Calculations on BaPr2Sc2O7 (space group I4/mmm) with r2SCAN yield a highest spin magnetic moment among all atomic sites of 1.819 Bohr magnetons.

Calculations on monoclinic VNbTaO6 (space group Cm) (120° spin-spiral state) with WC yield a highest spin magnetic moment among all atomic sites of 1.962 Bohr magnetons and a total energy difference ΔE relative to the FM-initialised state of 6.786 meV per V atom.

With r2SCAN, we obtain for tetragonal CuEuTeF (space group P4/nmm) a highest spin magnetic moment among all atomic sites of 6.837 Bohr magnetons.

Calculations on ErAuZn4 (space group F-43m) with PBEsol yield a highest spin magnetic moment among all atomic sites of 2.426 Bohr magnetons.

With HSE06, we obtain for trigonal TiMo2S6 (space group P-31m) (in the Hf2TiS6 lattice) a highest spin magnetic moment among all atomic sites of 0.374 Bohr magnetons.

With rVV10, we obtain for monoclinic C14H20CuF12N2O2 (space group P2/c) (at a pressure of 1.5 GPa) a highest spin magnetic moment among all atomic sites of 0.554 Bohr magnetons.

Calculations on LiFeHfTiO6 (space group R3) with TASK yield a highest spin magnetic moment among all atomic sites of 4.227 Bohr magnetons.

With HSE06, we obtain for hexagonal manganese monotelluride (MnTe) (space group P6_3/mmc) (remark: not the ground state) a highest spin magnetic moment among all atomic sites of 4.286 Bohr magnetons. Measurements on it find an ordered moment of 4.62 μB (for Mn, at 2 K, by neutron diffraction, on a single crystal).